- Ga4As3N (P-43m, #215): LAK density of states within about 0.4 eV of the Fermi level 0.119 states/eV per atom
- Zn2Cu2La (I4/mmm, #139), +2% isotropic strain within the (110) plane: DFT-LDA calculated band gap 0.00 eV
- Li3PSSe3 (Cm, #8): evGW@r2SCAN calculated band gap 4.35 eV
- AlCsSe2 (Ama2, #40): HSE06+BSE refractive index at 589 nm with excitons 2.134
- BePb3S4 (I-42m): M06 calculated band gap 1.31 eV
- Zn3MoN4 (Pmn21), -1% biaxial strain in the (001) plane: PBEsol+U calculated smallest direct gap 2.650 eV
- full-Heusler SnCo2Mn, +3% isotropic strain within the (001) plane: HSE06 hybrid DFT (remark: doubtful) volume 15.5 Å³ per atom [observed: unstrained SnCo2Mn (Fm-3m): volume = 13.57 Å³/atom (diffraction)]
- Ga2AuV (P4/mmm, #123): DFT (PBEsol) density of states within about 0.2 eV of the Fermi level 0.427 states/eV per atom, mean Fermi velocity 3.923 10⁵ m/s, elastic constant C11 282.9 GPa, elastic constant C12 58.43 GPa, elastic constant C13 108.2 GPa, elastic constant C33 191.0 GPa
- RbTe (Pbam): HISS+SOC calculated band gap 1.83 eV
- CdCs2O2 (I4/mmm, #139): DFT (PBEsol) static permittivity 9.4
- Ga2Ru2YB (P4/mmm, #123): r2SCAN meta-GGA density of states within about 0.2 eV of the Fermi level 0.302 states/eV per atom, Drude plasma energy (mean over directions) 3.352 eV, Drude plasma energy (in the basal plane) 3.330 eV, Drude plasma energy (along c) 3.396 eV, resistivity times mean free path, ρλ (mean over directions) 23.11 10⁻¹⁶ Ω m², resistivity times mean free path, ρλ (in the basal plane) 21.36 10⁻¹⁶ Ω m²
- AgNaTe (Cmme, #67): PET-MAD-S 1.6+D3(BJ) (machine-learned potential) energy of formation -0.52 eV per atom
- VTaCu6Se8 (P-4m2, #115): HSE06 hybrid DFT energy of formation -0.64 eV per atom
- IrPbNaH6 (F-43m, #216): DFT (PBEsol) energy of formation -0.20 eV per atom
- cesium azide (R-3m, #166): r2SCAN meta-GGA mean electron mass 0.82 electron masses
- Nb3As (Pm-3n, #223): WC density of states within about 0.2 eV of the Fermi level 0.588 states/eV per atom
- Cs4OBrI (I4mm): DFT-LDA volume 39.6 Å³ per atom
- In2B3Sb5 (R3m): PET-OMAD-S (machine-learned potential) (remark: without LO-TO splitting) top optical phonon 612 cm⁻¹
- ScSb2S4Br (C2/m, #12): r2SCAN meta-GGA volume 24.8 Å³ per atom
- vanadium aluminum carbide MAX phase, -1.5% isotropic strain within the (10-10) plane: r2SCAN meta-GGA density of states within about 0.2 eV of the Fermi level 0.528 states/eV per atom, energy relative to the unstrained cell 6.757 meV/atom, mean in-plane stress, positive in tension -6.305 GPa
- Rh2TiSc3 (P4mm, #99): r2SCAN meta-GGA lowest optical phonon at the zone centre (negative if imaginary) 73.37 cm⁻¹
- GePdNi2Si2 (P4mm): DFT (PBEsol) density of states within about 0.2 eV of the Fermi level 0.466 states/eV per atom, shear modulus (Hill average) 34.51 GPa, Young's modulus (Hill average) 96.47 GPa, elastic constant C11 204.7 GPa, elastic constant C12 105.9 GPa, elastic constant C13 135.3 GPa
- Au4CuSn (Cmmm): SCAN density of states within about 0.2 eV of the Fermi level 0.296 states/eV per atom
- GaIn5Rh4Ru2 (I4mm, #107): HISS calculated band gap 0.00 eV